DFT results

* In2CO in P3m1: SevenNet-l3i5 (machine-learned potential) bulk modulus 94 GPa
* Sn3SSeTe in P3m1: DFT (LDA) bulk modulus 60 GPa
* Cu2NiAg in No. 8: EAM (force field) bulk modulus 113 GPa
* Au3AgO2 in No. 166: DFT (PBEsol) bulk modulus 77 GPa
* InCsP2S6 in No. 44: PET-OMat-S+D3(BJ) (machine-learned potential) bulk modulus 13 GPa
* Cs3SbAsCl9 in No. 156: PET-OMat-S (machine-learned potential) bulk modulus 10 GPa
* CuZn5O6 in P3m1: SevenNet-0 (machine-learned potential) bulk modulus 131 GPa
* PbTiBa2O6 in No. 225: DFT (LDA) bulk modulus 160 GPa
* tritin tetranitride in No. 220: DFT (PBEsol) bulk modulus 76 GPa [measured: Sn3N4 (γ, spinel, Fd-3m): bulk modulus 149 GPa (equation of state)]
* AlY3N4 in No. 156, lattice parameters set to In3AlN4 values: PET-OMAD-S (machine-learned potential) bulk modulus 188 GPa
* NbSeTe in No. 186: rev-vdW-DF2 bulk modulus 41 GPa
* Zn2SnSiO6 in R3: rigid-ion Morse (force field) bulk modulus 159 GPa
* B2Te5 in No. 87: DFT (PBE) bulk modulus 18 GPa
* bcc elemental iron: DFT (PBE) bulk modulus 193 GPa [measured: bulk modulus 169.8 GPa (293 K, soft)]
* ScSbSe2Te in No. 160: r²SCAN+D3(BJ) bulk modulus 39 GPa
* VSTe in No. 164: DFT (LDA) (remark: doubtful) bulk modulus 54 GPa
* La2GeBr2 in No. 166: r²SCAN+D3(BJ) bulk modulus 25 GPa
* MoTa5C6 in No. 65: MACE-MPA-0 (machine-learned potential) bulk modulus 384 GPa
* RhTa2 in No. 140: PET-OMAD-S (machine-learned potential) bulk modulus 219 GPa
* Sn3S5Se in P3m1: PET-OMAD-S+D3(BJ) (machine-learned potential) bulk modulus 44 GPa
* ordered Sn0.5Si0.5O2 in No. 216: AM05 bulk modulus 101 GPa
* Zn2BeS2Se in No. 156: PET-OMAD-S (machine-learned potential) bulk modulus 75 GPa
* SrCaS2 in P4/mmm: PET-OMat-S (machine-learned potential) bulk modulus 50 GPa
* Pt3PdGeSi3 in Pm: PET-OMAD-S (machine-learned potential) bulk modulus 173 GPa
* wurtzite gallium monophosphide in No. 186: DFT (LDA) bulk modulus 90 GPa [measured: GaP (zincblende, F-43m): bulk modulus 91 GPa]
* C15 Mo2Zr in No. 227: DFT (PBEsol) bulk modulus 203 GPa [measured: bulk modulus 200.4 GPa (longitudinal and transverse sound velocities)]
* Ni7Ru2Fe2Mn in No. 47: MACE-MPA-0 (machine-learned potential) bulk modulus 207 GPa
* ScYN2 in P4/mmm, on the lattice of ScInN2: DFT (PBE) bulk modulus 231 GPa
* germanium-I: SevenNet-0 (machine-learned potential) bulk modulus 43 GPa [measured: bulk modulus 77 GPa (298 K)]
* V2Ba3O7 in No. 139: SevenNet-0 (machine-learned potential) bulk modulus 90 GPa
* cristobalite-type boron orthophosphate, lattice parameters set to BAsO4 values: DFT (PBEsol) bulk modulus 45 GPa [measured: BPO4 (I-4): bulk modulus 56 GPa (powder, high-pressure X-ray diffraction)]
* SnLa3 in No. 221: DFT (PBE) bulk modulus 43 GPa